DFT results

compound, space group, case, measured, functional, result
Nb3ZnC, Cmcm, -, -, DFT (r2SCAN), "r2SCAN square-wire resistivity ρ (w = 8 nm, T = 300 K, any SOC correction included) 40.4 μΩ·cm; Drude momentum relaxation time of electrons at room temperature in r2SCAN, with any spin-orbit coupling correction included 6.9 fs; phonon contribution to the resistivity at 77 K from Ziman's formula with the r2SCAN functional and any spin-orbit coupling (SOC) correction 9.53 μΩ·cm; r²SCAN intraband plasma frequency with spin-orbit coupling correction, if any 3.34 eV; (1/ρ)(dρ/dT) of the phonon-limited resistivity at room temperature in r2SCAN with any SOC correction 0.372 % per K; resistivity anisotropy ρ_max/ρ_min 3.40"
Ag5 Ga1, C2/m, -, -, DFT (r2SCAN), "r2SCAN square-wire resistivity ρ (w = 8 nm, T = 300 K, any SOC correction included) 18.4 μΩ·cm; Drude momentum relaxation time of electrons at room temperature in r2SCAN, with any spin-orbit coupling correction included 11.4 fs; phonon contribution to the resistivity at 77 K from Ziman's formula with the r2SCAN functional and any spin-orbit coupling (SOC) correction 1.52 μΩ·cm; r²SCAN intraband plasma frequency with spin-orbit coupling correction, if any 7.74 eV; (1/ρ)(dρ/dT) of the phonon-limited resistivity at room temperature in r2SCAN with any SOC correction 0.343 % per K; resistivity anisotropy ρ_max/ρ_min 1.22"
N2 Sc1 Ti1, R-3m, -, -, DFT (r2SCAN), "r2SCAN square-wire resistivity ρ (w = 8 nm, T = 300 K, any SOC correction included) 28.5 μΩ·cm; Drude momentum relaxation time of electrons at room temperature in r2SCAN, with any spin-orbit coupling correction included 9.9 fs; phonon contribution to the resistivity at 77 K from Ziman's formula with the r2SCAN functional and any spin-orbit coupling (SOC) correction 0.72 μΩ·cm; r²SCAN intraband plasma frequency with spin-orbit coupling correction, if any 5.74 eV; (1/ρ)(dρ/dT) of the phonon-limited resistivity at room temperature in r2SCAN with any SOC correction 0.490 % per K; resistivity anisotropy ρ_max/ρ_min (r2SCAN, with any spin-orbit correction) 1.06"
B1 Be1 Mo2, Amm2, -, -, DFT (r2SCAN), "r2SCAN square-wire resistivity ρ (w = 8 nm, T = 300 K, any SOC correction included) 21.2 μΩ·cm; Drude momentum relaxation time of electrons at room temperature in r2SCAN, with any spin-orbit coupling correction included 10.5 fs; electron-phonon resistivity at 77 K in the Ziman approximation 1.31 μΩ·cm; r²SCAN intraband plasma frequency with spin-orbit coupling correction, if any 5.52 eV; (1/ρ)(dρ/dT) of the phonon-limited resistivity at room temperature in r2SCAN with any SOC correction 0.423 % per K; resistivity anisotropy ρ_max/ρ_min (r2SCAN, with any spin-orbit correction) 1.71"
Si1 Ti2, I4/mcm, -, -, DFT (r2SCAN), "r2SCAN square-wire resistivity ρ (w = 8 nm, T = 300 K, any SOC correction included) 26.5 μΩ·cm; Drude transport lifetime τ_tr at room temperature 19.4 fs; phonon contribution to the resistivity at 77 K from Ziman's formula with the r2SCAN functional and any spin-orbit coupling (SOC) correction 2.34 μΩ·cm; r2SCAN plasma frequency 3.14 eV; (1/ρ)(dρ/dT) of the phonon-limited resistivity at room temperature in r2SCAN with any SOC correction 0.398 % per K; resistivity anisotropy ρ_max/ρ_min (r2SCAN, with any spin-orbit correction) 2.00"
In6Se3S2, R-3m, -, -, DFT (r2SCAN), "r2SCAN square-wire resistivity ρ (w = 8 nm, T = 300 K, any SOC correction included) 127.3 μΩ·cm; Drude momentum relaxation time of electrons at room temperature in r2SCAN, with any spin-orbit coupling correction included 7.8 fs; phonon contribution to the resistivity at 77 K from Ziman's formula with the r2SCAN functional and any spin-orbit coupling (SOC) correction 21.28 μΩ·cm; r2SCAN plasma frequency 2.42 eV; (1/ρ)(dρ/dT) of the phonon-limited resistivity at room temperature in r2SCAN with any SOC correction 0.347 % per K; resistivity anisotropy ρ_max/ρ_min (r2SCAN, with any spin-orbit correction) 2.15"
S8 Sc6 Zr1, Fm-3m, -, -, DFT (r2SCAN), "r2SCAN square-wire resistivity ρ (w = 8 nm, T = 300 K, any SOC correction included) 66.8 μΩ·cm; Drude momentum relaxation time of electrons at room temperature in r2SCAN, with any spin-orbit coupling correction included 4.0 fs; phonon contribution to the resistivity at 77 K from Ziman's formula with the r2SCAN functional and any spin-orbit coupling (SOC) correction 10.39 μΩ·cm; r²SCAN intraband plasma frequency with spin-orbit coupling correction, if any 4.53 eV; temperature coefficient of the phonon-limited resistivity at room temperature 0.358 % per K; resistivity anisotropy ρ_max/ρ_min (r2SCAN, with any spin-orbit correction) 1.00"
In1 S1 Sc2, R-3m, -, -, DFT (r2SCAN), "r2SCAN square-wire resistivity ρ (w = 8 nm, T = 300 K, any SOC correction included) 40.7 μΩ·cm; Drude momentum relaxation time of electrons at room temperature in r2SCAN, with any spin-orbit coupling correction included 12.2 fs; phonon contribution to the resistivity at 77 K from Ziman's formula with the r2SCAN functional and any spin-orbit coupling (SOC) correction 4.70 μΩ·cm; r²SCAN intraband plasma frequency with spin-orbit coupling correction, if any 3.77 eV; (1/ρ)(dρ/dT) of the phonon-limited resistivity at room temperature in r2SCAN with any SOC correction 0.366 % per K; resistivity anisotropy ρ_max/ρ_min (r2SCAN, with any spin-orbit correction) 1.52"
antiperovskite La₃AlN, Pm-3m, -, -, DFT (r2SCAN), "r2SCAN square-wire resistivity ρ (w = 8 nm, T = 300 K, any SOC correction included) 56.9 μΩ·cm; Drude momentum relaxation time of electrons at room temperature in r2SCAN, with any spin-orbit coupling correction included 11.5 fs; electron-phonon resistivity at 77 K in the Ziman approximation 6.93 μΩ·cm; r²SCAN intraband plasma frequency with spin-orbit coupling correction, if any 3.27 eV; (1/ρ)(dρ/dT) of the phonon-limited resistivity at room temperature in r2SCAN with any SOC correction 0.362 % per K; resistivity anisotropy ρ_max/ρ_min (r2SCAN, with any spin-orbit correction) 1.00"
Ge6 Ru7 Sc4, Im-3m, -, -, DFT (r2SCAN), "r2SCAN square-wire resistivity ρ (w = 8 nm, T = 300 K, any SOC correction included) 123.7 μΩ·cm; Drude momentum relaxation time of electrons at room temperature in r2SCAN, with any spin-orbit coupling correction included 10.5 fs; phonon contribution to the resistivity at 77 K from Ziman's formula with the r2SCAN functional and any spin-orbit coupling (SOC) correction 14.41 μΩ·cm; r²SCAN intraband plasma frequency with spin-orbit coupling correction, if any 2.22 eV; temperature coefficient of the phonon-limited resistivity at room temperature 0.363 % per K; resistivity anisotropy ρ_max/ρ_min (r2SCAN, with any spin-orbit correction) 1.00"
Ag3Al4, R-3m, -, -, DFT (r2SCAN), "r2SCAN square-wire resistivity ρ (w = 8 nm, T = 300 K, any SOC correction included) 15.1 μΩ·cm; Drude momentum relaxation time of electrons at room temperature in r2SCAN, with any spin-orbit coupling correction included 13.6 fs; phonon contribution to the resistivity at 77 K from Ziman's formula with the r2SCAN functional and any spin-orbit coupling (SOC) correction 0.86 μΩ·cm; r²SCAN intraband plasma frequency with spin-orbit coupling correction, if any 7.25 eV; (1/ρ)(dρ/dT) of the phonon-limited resistivity at room temperature in r2SCAN with any SOC correction 0.381 % per K; resistivity anisotropy ρ_max/ρ_min 1.75"
silver subfluoride (Ag₂F), -, -, -, DFT (r2SCAN), "r2SCAN square-wire resistivity ρ (w = 8 nm, T = 300 K, any SOC correction included) 26.4 μΩ·cm; Drude transport lifetime τ_tr at room temperature 14.1 fs; phonon contribution to the resistivity at 77 K from Ziman's formula with the r2SCAN functional and any spin-orbit coupling (SOC) correction 2.75 μΩ·cm; r2SCAN plasma frequency 4.78 eV; (1/ρ)(dρ/dT) of the phonon-limited resistivity at room temperature in r2SCAN with any SOC correction 0.356 % per K; resistivity anisotropy ρ_max/ρ_min (r2SCAN, with any spin-orbit correction) 7.16"
Cd1 In2 Sc1, P4/mmm, -, -, DFT (r2SCAN), "r2SCAN square-wire resistivity ρ (w = 8 nm, T = 300 K, any SOC correction included) 25.8 μΩ·cm; Drude momentum relaxation time of electrons at room temperature in r2SCAN, with any spin-orbit coupling correction included 17.9 fs; phonon contribution to the resistivity at 77 K from Ziman's formula with the r2SCAN functional and any spin-orbit coupling (SOC) correction 1.73 μΩ·cm; r²SCAN intraband plasma frequency with spin-orbit coupling correction, if any 5.27 eV; (1/ρ)(dρ/dT) of the phonon-limited resistivity at room temperature in r2SCAN with any SOC correction 0.355 % per K; resistivity anisotropy ρ_max/ρ_min (r2SCAN, with any spin-orbit correction) 1.09"
B20 NiSi, -, -, NiSi (Pnma): plasma energy 3.8 eV (Drude fit to optical constants), DFT (r2SCAN), "r2SCAN square-wire resistivity ρ (w = 8 nm, T = 300 K, any SOC correction included) 60.9 μΩ·cm; Drude transport lifetime τ_tr at room temperature 16.5 fs; phonon contribution to the resistivity at 77 K from Ziman's formula with the r2SCAN functional and any spin-orbit coupling (SOC) correction 5.26 μΩ·cm; r2SCAN plasma frequency 2.89 eV; (1/ρ)(dρ/dT) of the phonon-limited resistivity at room temperature in r2SCAN with any SOC correction 0.372 % per K; resistivity anisotropy ρ_max/ρ_min (r2SCAN, with any spin-orbit correction) 1.00"
N5 Sc1 Zr4, I4/m, -, -, DFT (r2SCAN), "r2SCAN square-wire resistivity ρ (w = 8 nm, T = 300 K, any SOC correction included) 19.4 μΩ·cm; Drude momentum relaxation time of electrons at room temperature in r2SCAN, with any spin-orbit coupling correction included 6.2 fs; phonon contribution to the resistivity at 77 K from Ziman's formula with the r2SCAN functional and any spin-orbit coupling (SOC) correction 1.17 μΩ·cm; r²SCAN intraband plasma frequency with spin-orbit coupling correction, if any 7.23 eV; (1/ρ)(dρ/dT) of the phonon-limited resistivity at room temperature in r2SCAN with any SOC correction 0.444 % per K; resistivity anisotropy ρ_max/ρ_min (r2SCAN, with any spin-orbit correction) 1.27"
Li2Cu3Si, R-3m, -, -, DFT (r2SCAN), "r2SCAN square-wire resistivity ρ (w = 8 nm, T = 300 K, any SOC correction included) 15.5 μΩ·cm; Drude momentum relaxation time of electrons at room temperature in r2SCAN, with any spin-orbit coupling correction included 9.8 fs; phonon contribution to the resistivity at 77 K from Ziman's formula with the r2SCAN functional and any spin-orbit coupling (SOC) correction 1.55 μΩ·cm; r²SCAN intraband plasma frequency with spin-orbit coupling correction, if any 6.33 eV; (1/ρ)(dρ/dT) of the phonon-limited resistivity at room temperature in r2SCAN with any SOC correction 0.385 % per K; resistivity anisotropy ρ_max/ρ_min (r2SCAN, with any spin-orbit correction) 1.94"
N8 Sc5 Ti3, R-3m, -, -, DFT (r2SCAN), "r2SCAN square-wire resistivity ρ (w = 8 nm, T = 300 K, any SOC correction included) 31.9 μΩ·cm; Drude momentum relaxation time of electrons at room temperature in r2SCAN, with any spin-orbit coupling correction included 11.2 fs; phonon contribution to the resistivity at 77 K from Ziman's formula with the r2SCAN functional and any spin-orbit coupling (SOC) correction 0.78 μΩ·cm; r²SCAN intraband plasma frequency with spin-orbit coupling correction, if any 5.25 eV; (1/ρ)(dρ/dT) of the phonon-limited resistivity at room temperature in r2SCAN with any SOC correction 0.491 % per K; resistivity anisotropy ρ_max/ρ_min (r2SCAN, with any spin-orbit correction) 1.03"
La3 O1 Zn1, Imma, -, -, DFT (r2SCAN), "r2SCAN square-wire resistivity ρ (w = 8 nm, T = 300 K, any SOC correction included) 108.6 μΩ·cm; Drude momentum relaxation time of electrons at room temperature in r2SCAN, with any spin-orbit coupling correction included 6.0 fs; phonon contribution to the resistivity at 77 K from Ziman's formula with the r2SCAN functional and any spin-orbit coupling (SOC) correction 19.63 μΩ·cm; r²SCAN intraband plasma frequency with spin-orbit coupling correction, if any 2.97 eV; (1/ρ)(dρ/dT) of the phonon-limited resistivity at room temperature in r2SCAN with any SOC correction 0.348 % per K; resistivity anisotropy ρ_max/ρ_min 1.13"
Ni4 P2 Sc1, P4₂/mnm, -, -, DFT (r2SCAN), "r2SCAN square-wire resistivity ρ (w = 8 nm, T = 300 K, any SOC correction included) 44.2 μΩ·cm; Drude momentum relaxation time of electrons at room temperature in r2SCAN, with any spin-orbit coupling correction included 14.6 fs; phonon contribution to the resistivity at 77 K from Ziman's formula with the r2SCAN functional and any spin-orbit coupling (SOC) correction 5.04 μΩ·cm; r²SCAN intraband plasma frequency with spin-orbit coupling correction, if any 2.75 eV; (1/ρ)(dρ/dT) of the phonon-limited resistivity at room temperature in r2SCAN with any SOC correction 0.387 % per K; resistivity anisotropy ρ_max/ρ_min (r2SCAN, with any spin-orbit correction) 1.64"
BaAgO2, P4/mmm, -, -, DFT (r2SCAN), "r2SCAN square-wire resistivity ρ (w = 8 nm, T = 300 K, any SOC correction included) 23.1 μΩ·cm; Drude momentum relaxation time of electrons at room temperature in r2SCAN, with any spin-orbit coupling correction included 11.5 fs; phonon contribution to the resistivity at 77 K from Ziman's formula with the r2SCAN functional and any spin-orbit coupling (SOC) correction 1.32 μΩ·cm; r²SCAN intraband plasma frequency with spin-orbit coupling correction, if any 4.26 eV; (1/ρ)(dρ/dT) of the phonon-limited resistivity at room temperature in r2SCAN with any SOC correction 0.446 % per K; resistivity anisotropy ρ_max/ρ_min 113.23"
Cd1 Pd3 Zr2, P4mm, -, -, DFT (r2SCAN), "r2SCAN square-wire resistivity ρ (w = 8 nm, T = 300 K, any SOC correction included) 43.2 μΩ·cm; Drude momentum relaxation time of electrons at room temperature in r2SCAN, with any spin-orbit coupling correction included 13.6 fs; phonon contribution to the resistivity at 77 K from Ziman's formula with the r2SCAN functional and any spin-orbit coupling (SOC) correction 5.38 μΩ·cm; r²SCAN intraband plasma frequency with spin-orbit coupling correction, if any 3.53 eV; (1/ρ)(dρ/dT) of the phonon-limited resistivity at room temperature in r2SCAN with any SOC correction 0.351 % per K; resistivity anisotropy ρ_max/ρ_min 1.42"
TiVGaN, P-3m1, -, -, DFT (r2SCAN), "r2SCAN square-wire resistivity ρ (w = 8 nm, T = 300 K, any SOC correction included) 30.7 μΩ·cm; Drude transport lifetime τ_tr at room temperature 15.1 fs; phonon contribution to the resistivity at 77 K from Ziman's formula with the r2SCAN functional and any spin-orbit coupling (SOC) correction 2.22 μΩ·cm; r2SCAN plasma frequency 3.49 eV; (1/ρ)(dρ/dT) of the phonon-limited resistivity at room temperature in r2SCAN with any SOC correction 0.438 % per K; resistivity anisotropy ρ_max/ρ_min (r2SCAN, with any spin-orbit correction) 4.10"
B1 Ca1 N1 Ni1, P4/nmm, -, -, DFT (r2SCAN), "r2SCAN square-wire resistivity ρ (w = 8 nm, T = 300 K, any SOC correction included) 53.2 μΩ·cm; Drude momentum relaxation time of electrons at room temperature in r2SCAN, with any spin-orbit coupling correction included 17.8 fs; phonon contribution to the resistivity at 77 K from Ziman's formula with the r2SCAN functional and any spin-orbit coupling (SOC) correction 3.36 μΩ·cm; r²SCAN intraband plasma frequency with spin-orbit coupling correction, if any 2.41 eV; (1/ρ)(dρ/dT) of the phonon-limited resistivity at room temperature in r2SCAN with any SOC correction 0.467 % per K; resistivity anisotropy ρ_max/ρ_min (r2SCAN, with any spin-orbit correction) 13.95"
S4 Sc4 Se1, C2/m, -, -, DFT (r2SCAN), "r2SCAN square-wire resistivity ρ (w = 8 nm, T = 300 K, any SOC correction included) 55.5 μΩ·cm; Drude momentum relaxation time of electrons at room temperature in r2SCAN, with any spin-orbit coupling correction included 9.1 fs; phonon contribution to the resistivity at 77 K from Ziman's formula with the r2SCAN functional and any spin-orbit coupling (SOC) correction 5.63 μΩ·cm; r²SCAN intraband plasma frequency with spin-orbit coupling correction, if any 3.43 eV; temperature coefficient of the phonon-limited resistivity at room temperature 0.379 % per K; resistivity anisotropy ρ_max/ρ_min (r2SCAN, with any spin-orbit correction) 1.45"
LaRh2Ge2, I4/mmm, -, -, DFT (r2SCAN), "r2SCAN square-wire resistivity ρ (w = 8 nm, T = 300 K, any SOC correction included) 20.8 μΩ·cm; Drude momentum relaxation time of electrons at room temperature in r2SCAN, with any spin-orbit coupling correction included 13.7 fs; phonon contribution to the resistivity at 77 K from Ziman's formula with the r2SCAN functional and any spin-orbit coupling (SOC) correction 3.69 μΩ·cm; r²SCAN intraband plasma frequency with spin-orbit coupling correction, if any 4.04 eV; (1/ρ)(dρ/dT) of the phonon-limited resistivity at room temperature in r2SCAN with any SOC correction 0.358 % per K; resistivity anisotropy ρ_max/ρ_min (r2SCAN, with any spin-orbit correction) 2.57"
Y2InSe, Cmcm, -, -, DFT (r2SCAN), "r2SCAN square-wire resistivity ρ (w = 8 nm, T = 300 K, any SOC correction included) 46.9 μΩ·cm; Drude momentum relaxation time of electrons at room temperature in r2SCAN, with any spin-orbit coupling correction included 11.2 fs; phonon contribution to the resistivity at 77 K from Ziman's formula with the r2SCAN functional and any spin-orbit coupling (SOC) correction 8.63 μΩ·cm; r2SCAN plasma frequency 3.07 eV; (1/ρ)(dρ/dT) of the phonon-limited resistivity at room temperature in r2SCAN with any SOC correction 0.351 % per K; resistivity anisotropy ρ_max/ρ_min (r2SCAN, with any spin-orbit correction) 2.48"
B2 C2 Tb1, P4/mbm, -, -, DFT (r2SCAN), "r2SCAN square-wire resistivity ρ (w = 8 nm, T = 300 K, any SOC correction included) 33.9 μΩ·cm; Drude transport lifetime τ_tr at room temperature 10.7 fs; phonon contribution to the resistivity at 77 K from Ziman's formula with the r2SCAN functional and any spin-orbit coupling (SOC) correction 1.34 μΩ·cm; r2SCAN plasma frequency 5.29 eV; (1/ρ)(dρ/dT) of the phonon-limited resistivity at room temperature in r2SCAN with any SOC correction 0.475 % per K; resistivity anisotropy ρ_max/ρ_min (r2SCAN, with any spin-orbit correction) 1.03"
211 MAX phase Ti₂AlC, -, -, -, DFT (r2SCAN), "r2SCAN square-wire resistivity ρ (w = 8 nm, T = 300 K, any SOC correction included) 16.8 μΩ·cm; Drude momentum relaxation time of electrons at room temperature in r2SCAN, with any spin-orbit coupling correction included 28.1 fs; phonon contribution to the resistivity at 77 K from Ziman's formula with the r2SCAN functional and any spin-orbit coupling (SOC) correction 0.66 μΩ·cm; r²SCAN intraband plasma frequency with spin-orbit coupling correction, if any 3.95 eV; (1/ρ)(dρ/dT) of the phonon-limited resistivity at room temperature in r2SCAN with any SOC correction 0.449 % per K; resistivity anisotropy ρ_max/ρ_min 3.95"
Nd4 S3 Zn1, I4/mmm, -, -, DFT (r2SCAN), "r2SCAN square-wire resistivity ρ (w = 8 nm, T = 300 K, any SOC correction included) 47.1 μΩ·cm; Drude momentum relaxation time of electrons at room temperature in r2SCAN, with any spin-orbit coupling correction included 18.8 fs; phonon contribution to the resistivity at 77 K from Ziman's formula with the r2SCAN functional and any spin-orbit coupling (SOC) correction 6.42 μΩ·cm; r²SCAN intraband plasma frequency with spin-orbit coupling correction, if any 2.53 eV; temperature coefficient of the phonon-limited resistivity at room temperature 0.363 % per K; resistivity anisotropy ρ_max/ρ_min (r2SCAN, with any spin-orbit correction) 1.41"
Pd4Se, P-421c, -, -, DFT (r2SCAN), "r2SCAN square-wire resistivity ρ (w = 8 nm, T = 300 K, any SOC correction included) 69.6 μΩ·cm; Drude momentum relaxation time of electrons at room temperature in r2SCAN, with any spin-orbit coupling correction included 13.3 fs; phonon contribution to the resistivity at 77 K from Ziman's formula with the r2SCAN functional and any spin-orbit coupling (SOC) correction 10.26 μΩ·cm; r2SCAN plasma frequency 2.63 eV; (1/ρ)(dρ/dT) of the phonon-limited resistivity at room temperature in r2SCAN with any SOC correction 0.349 % per K; resistivity anisotropy ρ_max/ρ_min (r2SCAN, with any spin-orbit correction) 1.45"
ordered ScSe₀.₇₅S₀.₂₅, Cmmm, -, -, DFT (r2SCAN), "r2SCAN square-wire resistivity ρ (w = 8 nm, T = 300 K, any SOC correction included) 57.1 μΩ·cm; Drude momentum relaxation time of electrons at room temperature in r2SCAN, with any spin-orbit coupling correction included 6.6 fs; phonon contribution to the resistivity at 77 K from Ziman's formula with the r2SCAN functional and any spin-orbit coupling (SOC) correction 9.58 μΩ·cm; r²SCAN intraband plasma frequency with spin-orbit coupling correction, if any 3.58 eV; temperature coefficient of the phonon-limited resistivity at room temperature 0.359 % per K; resistivity anisotropy ρ_max/ρ_min (r2SCAN, with any spin-orbit correction) 1.84"
Y2Rh3In, R-3m, spin-orbit: if heavy, -, DFT (r2SCAN), "r2SCAN square-wire resistivity ρ (w = 8 nm, T = 300 K, any SOC correction included) 34.5 μΩ·cm"